Simulation summary

According to rev-vdW-DF2, AlB2P3 (No. 63) has a volume of 18 Å^3/atom.
Experiment gives unstrained Pr3InN (Pm-3m) a volume of 25.14 Å³/atom (diffraction). At the PBEsol level, Pr3InN (Pm-3m) (+1.6% biaxial strain in the (001) plane) shows a volume of 23 Å^3/atom.
According to PBE+D3(BJ), ZrPtS4 (No. 10) has a volume of 20 Å^3/atom.
At the PBE level, Pb2SnTiO6 (P4/mmm) shows a volume of 13 Å^3/atom.
At the PW91 level, ThCr2Si2-type BaRh2As2 (No. 139) (uniaxial strain ∥ [100]: +1%) shows a volume of 22 Å^3/atom.
In experiments on unstrained Ba2YInSe5 (Cmc21), the volume is 29.37 Å³/atom (153 K, diffraction). According to PET-MAD-S 1.6 (machine-learned potential), Ba2YInSe5 (No. 36) (biaxially strained by -1% in the (001) plane) has a volume of 30 Å^3/atom.
At the PBEsol level, AlFeCo2 (No. 123) shows a volume of 11 Å^3/atom.
At the MS2 level, Pt2In3 (No. 164) shows a volume of 20 Å^3/atom.